First-principles data

Ba3V2O8 (R-3m) was studied in HSE06+D3, where its cell volume per atom equals 15.3 Å^3/atom. As measured, it has a volume of 15.79 Å³/atom (diffraction).